Computed values

ScRbSe2 (R-3m) / r2SCANh / formation energy from the elements -1.90 eV per atom
In4Pt5Th2 (I4/mmm) / DFT-r2SCAN / mean atomic volume 21.8 Å³ per atom
Ti2ZrN3I3 (Pmmn) / r2SCAN+rVV10 / formation energy from the elements -1.47 eV per atom
C15 Zn2Hf (Fd-3m) / DFT-PBE / mean atomic volume 16.5 Å³ per atom [observed: volume 16.34 Å³/atom (diffraction)]
CaNH (Pnma) / G0W0 from r2SCAN / minimum direct G0W0 band gap (r2SCAN starting point) 4.08 eV / r2SCAN-based G0W0 direct–fundamental gap difference 0.00 eV
NaInS2 (R-3m) / TASK / calculated TASK band gap indirectness (E_dir − Eg) 0.23 eV
KFe3O5 (R32) / r2SCAN+U / formation energy from the elements -1.74 eV per atom
α-Sr3P2O8 / DFT-HSE06 / formation energy from the elements -3.01 eV per atom [observed: formation enthalpy -985.4 kcal/mol (298 K)]
AlNiSi (I4/mmm) / DFT-r2SCAN / ρ 4.57 g/cm³ / energy relative to competing phases 25 meV/atom / cohesive energy Ec 4.77 eV per atom / electronic density of states at the Fermi level N(EF) 0.29 per eV per atom
VOF (Pna21) / r2SCANh / formation energy from the elements -3.09 eV per atom
IrRhBa2N2 (C2/m) / r2SCAN+rVV10 / total magnetic moment per atom 0.00 μ_B/atom
MgS (P-6m2) / r2SCAN+rVV10 / total magnetic moment per atom 0.00 μ_B/atom
IrVSi (Pnma) / DFT-r2SCAN / energy relative to competing phases -119 meV/atom / electronic density of states at the Fermi level N(EF) 0.07 per eV per atom
Ni4TlRbS4 (P4/mmm) / r2SCAN+rVV10 (remark: the magnetic order is undecided) / maximum magnetic moment on an individual atom 1.01 μB / spontaneous magnetization 0.32 T / abs((N_↑ − N_↓)/(N_↑ + N_↓)) at EF 23 % / energy of the lowest non-ferromagnetic order relative to the ferromagnetic state 3 meV per magnetic atom
YbOI (P4/nmm) / r2SCAN+rVV10 (remark: the magnetic order is undecided) / maximum magnetic moment on an individual atom 0.86 μB / spontaneous magnetization 0.16 T / abs((N_↑ − N_↓)/(N_↑ + N_↓)) at EF 69 % / energy of the lowest non-ferromagnetic order relative to the ferromagnetic state 0.0 meV per magnetic atom
Bi2Cl9 (R-3) / DFT-r2SCAN / mean atomic volume 40.1 Å³ per atom
Cs2K2RhO4 (C2/m) / DFT-r2SCAN / formation energy from the elements -1.30 eV per atom
Au3Ga (P63/mmc) / DFT-r2SCAN / mean atomic volume 17.2 Å³ per atom
CsTaB2O6 (R-3m) / DFT-r2SCAN / formation energy from the elements -2.77 eV per atom
w-BN (P63mc) / DFT-r2SCAN / ρ 3.49 g/cm³ / energy relative to competing phases 78 meV/atom / cohesive energy Ec 6.79 eV per atom [observed: density 3.49 g/cm³ (wurtzite, 296 K); BN (phase not stated): cohesive energy 6.68 eV per atom (heats of formation)]
Ag4Y5KO10 (P-3m1) / DFT-r2SCAN / formation energy from the elements -2.59 eV per atom
Ba2TeF2 (I4/mmm) / an optimally tuned hybrid with spin-orbit coupling / calculated band gap 3.79 eV
OsFeBa2O6 (P-3m1) / DFT-r2SCAN / mean atomic volume 13.4 Å³ per atom
Al9O3N7 (R3m) / DFT-r2SCAN / mean atomic volume 10.0 Å³ per atom
PtGd2Ge (Amm2) / DFT-r2SCAN / formation energy from the elements -1.10 eV per atom
FeK2IO6 (P-3m1) / DFT-r2SCAN / ρ 4.70 g/cm³ / energy relative to competing phases 54 meV/atom / cohesive energy Ec 3.67 eV per atom
V3Ba2Cs2F12 (R-3m) / r2SCAN+U / ρ 4.86 g/cm³ / energy relative to competing phases 85 meV/atom
OsRb2O2Br4 (I4/mmm) / DFT-HSE06 / calculated smallest valence-to-conduction band separation at the same k-point 2.88 eV
Ca2Ni3F15 (R3) / r2SCAN+U (remark: the magnetic order is undecided) / total magnetic moment per atom 0.15 μ_B/atom
W3Zn2K2O12 (P1) / DFT-r2SCAN / mean atomic volume 16.0 Å³ per atom
VGaO4 (I41md) / DFT-HSE06 / calculated band gap 2.05 eV
Nb2BiGdO8 (C2) / DFT-r2SCAN / mean atomic volume 12.9 Å³ per atom